Ag2 Ba1 Mg1 Zn1 [Imm2]
functional: PET-MAD-S 1.6 (machine-learned potential)
volume per atom: 25 Å^3/atom

As1 Cs2 P3 Rb2 Zn4 [Cm]
functional: DFT-r2SCAN
volume per atom: 28 Å^3/atom

Al1 Ga1 In4 N6 [Pm]
functional: DFT-r2SCAN
volume per atom: 14 Å^3/atom

chalcopyrite silver aluminum disulfide
functional: DFT-r2SCAN
volume per atom: 21 Å^3/atom
experimental value: volume 20.80 Å³/atom (diffraction)

gamma-trisilicon tetranitride, uniaxially strained by +1.6% along [001]
functional: GFN1-xTB (tight binding)
volume per atom: 9 Å^3/atom
experimental value: unstrained Si3N4 (P63/m): volume 10.39 Å³/atom (150 K, diffraction)

As1 Cd2 P1 Sb2 Si2 [C2]
functional: MACE-MPA-0 (machine-learned potential)
volume per atom: 27 Å^3/atom

Br5 Cl1 Pb2 Sr1 [Cm]
functional: DFT-PBEsol
volume per atom: 34 Å^3/atom

magnesium fluorotitanate (MgTiF6) [R-3]
functional: DFT-PBEsol
volume per atom: 14 Å^3/atom

Li2 Nb1 O4 Ta1 [P-6m2], periodic 1/1 multilayer
functional: DFT-r2SCAN
volume per atom: 9 Å^3/atom

Au2CdSiSe4 [I-42m]
functional: DFT-r2SCAN
volume per atom: 25 Å^3/atom

Hf3 Mo1 Ru2 [P4/mmm]
functional: HSE12s
volume per atom: 17 Å^3/atom

In2 N4 Sn1 Zn1 [Pm]
functional: DFT-PBEsol
volume per atom: 14 Å^3/atom

magnetite (ferrosoferric oxide) [Fd-3m], uniaxially strained by -1.5% along [001]
functional: SevenNet-0 (machine-learned potential)
volume per atom: 11 Å^3/atom
experimental value: unstrained Fe3O4 (Fd-3m): volume 10.50 Å³/atom (diffraction)

Ca1 S2 Sn1 [P4/nmm], initial structure: P21/m
functional: vdW-DF3-opt2
volume per atom: 24 Å^3/atom

SnGeSi4 [P3m1], at 2 GPa
functional: DFT-r2SCAN
volume per atom: 22 Å^3/atom

Hf4 Mo1 [R-3m]
functional: optB86b-vdW
volume per atom: 20 Å^3/atom

NiAu2Zn3 [P4/mmm]
functional: r2SCAN+rVV10
volume per atom: 14 Å^3/atom

Au3 Ca2 [P-3m1]
functional: MS1
volume per atom: 25 Å^3/atom

Ag2 Pd3 Pt3 [P2/m]
functional: DFT-PBEsol
volume per atom: 15 Å^3/atom

calcium magnesium nitride (CaMg2N2) [P-3m1], uniaxially strained by -2.25% along [0001]
functional: CHGNet 0.3.0 (machine-learned potential)
volume per atom: 13 Å^3/atom

Re3SnS6Se2 [P3m1]
functional: r2SCAN+D3(BJ)
volume per atom: 20 Å^3/atom

Au2 Ga4 Sc1 [R-3m]
functional: DFT-r2SCAN
volume per atom: 18 Å^3/atom

Au1 Cu2 Pd1 [R3m]
functional: DFT-HSE06
volume per atom: 14 Å^3/atom

Ge1 Ru2 Si1 Y1 [I4mm], under biaxial strain of +2% in the (001) plane
functional: optB86b-vdW
volume per atom: 18 Å^3/atom